PBE+D3(BJ) run on ordered GaTe0.25Se0.75 in P3m1, No. 156, +0.5% uniaxial strain along [0001] finished: average electron effective mass = 0.09 mₑ
WC run on Co3PtSi4 in R3, No. 146 finished: D(E) averaged from about 0.2 eV below to about 0.2 eV above EF = 0.441 states/eV per atom
PBEsol run on ordered Si0.875Ge0.125 in P-43m, No. 215 finished: atomic volume = 20.4 Å3/atom
PBE run on ZnCdSn2O6 in R3, +3.6% uniaxial strain along [0001], other dimensions held finished: energy relative to the unstrained structure = 6.095 meV atom⁻¹, σ (uniaxial, tension positive) = 4.175 GPa
rigid-ion Morse (force field) run on α-quartz GeO2 in P3121 (remark: without LO-TO splitting) finished: highest phonon wavenumber at q = 0 (without LO–TO splitting) = 1041 cm⁻¹ [experiment: highest zone-centre phonon 960 cm⁻¹ (Raman)]
PBE+U run on CaMn2O3 in P2_1/m, No. 11 finished: net magnetic moment μ = 0.00 Bohr magnetons per atom
SevenNet-l3i5 (machine-learned potential) run on CsF4Ga in I-4m2, No. 119 finished: atomic volume = 21.7 Å3/atom
PBE0@PBE run on O5Ta2 in Cm, No. 8 finished: calculated bandgap = 5.60 eV [experiment: O5Ta2 (Amm2): band gap 4.0 eV (powder, diffuse reflectance)]
PBEsol run on S3W in P4/ncc, No. 130, at 3 GPa finished: relative volume change = -13.43 %
PBEsol0 run on O3PbTi in Pm-3m, No. 221, on the lattice of PbZrO3 finished: calculated Eg (direct) = 3.583 eV
PBE run on FeScSi in Pnma, No. 62 finished: atomic volume = 14.7 Å3/atom
PBE+D3(BJ) run on MoS2Se2W in P-6m2, No. 187 finished: calculated bandgap = 0.57 eV [experiment: MoS2Se2W (alloy, P63/mmc): optical gap 1.74 eV (nanostructure, UV-Vis absorbance)]
r2SCAN run on SrFe2HfO6 in R3 finished: formation energy per atom = -2.64 eV per atom
LDA run on Y6InGaN8 in C2/m finished: harmonic mean of the directional hole effective masses = 0.640 mₑ
PBE run on Ba3Cr2O8 in R-3m, No. 166 finished: largest on-site spin moment = 0.890 Bohr magnetons
PET-MAD-S 1.6 (machine-learned potential) run on Hf2AuCuSi4 in P-4m2, +1.6% biaxial strain in the (110) plane finished: energy relative to the unstrained structure = 6.214 meV atom⁻¹, avg. in-plane stress (+ = tension) = 3.848 GPa
PBE run on ordered GaAs0.2Sb0.8 in Imm2, No. 44 finished: formation energy per atom = -0.18 eV per atom
revPBE run on Pd3Cu3Sn2 in R-3m, at 16 GPa finished: D(E) averaged from about 0.2 eV below to about 0.2 eV above EF = 0.276 states/eV per atom
HSEsol run on ClPZn2 in P3m1, No. 156 finished: calculated Eg (direct) = 0.295 eV
PBEsol run on C4Hf2NbV in Pmmm, No. 47, -3% biaxial strain in the (001) plane finished: D(E) averaged from about 0.2 eV below to about 0.2 eV above EF = 0.353 states/eV per atom, energy relative to the unstrained structure = 41.28 meV atom⁻¹, avg. in-plane stress (+ = tension) = -20.19 GPa
PET-OMat-S (machine-learned potential) run on CoFe2MnPd2 in P2/m, No. 10 finished: bulk modulus B = 158 GPa
revPBE+U run on GeO3Ti in P4mm, No. 99 finished: atomic volume = 14.1 Å3/atom
GFN1-xTB (tight binding) run on zinc-blende Sn0.5Ge0.5 finished: atomic volume = 28.3 Å3/atom
PBE+U run on In3Mn2FeO9 in Cmc21 finished: formation energy per atom = -1.95 eV per atom
LDA run on yavapaiite-type BaMoO8P2, -2% uniaxial strain along [001] (remark: doubtful) finished: D(E) averaged from about 0.4 eV below to about 0.4 eV above EF = 0.255 states/eV per atom, spin polarisation in the vicinity of the Fermi level = 87.04 %
PBE+D3(BJ) run on CrF2 in P2_1/c, No. 14, +1.2% biaxial strain in the (100) plane finished: atomic volume = 13.3 Å3/atom [experiment: unstrained CrF2 (P21/c): volume 12.96 Å³/atom (diffraction)]
PBE0@PBE run on GeN4Sn2 in P2_1/m, No. 11, at 5 GPa finished: calculated bandgap = 2.77 eV
r2SCAN run on ClScTe, nanosheet finished: ionization potential = 7.25 eV
MACE-MPA-0 (machine-learned potential) run on CaO6PbSn2 in Pmm2, No. 25 finished: atomic volume = 14.0 Å3/atom
PBE run on Ru4Co3Ni in P4/mmm finished: calculated bandgap = 0.00 eV
PBE run on Ga6HfMn2Ta2 in Pmmn, No. 59 finished: lattice parameter a = 5.275 Å, b = 8.562 Å, unit-cell parameter c = 7.636 Å
r2SCAN run on O8SiTiZr2 in C2/m, No. 12 (remark: doubtful: it includes the strain energy of another functional's geometry) finished: formation energy per atom = -3.30 eV per atom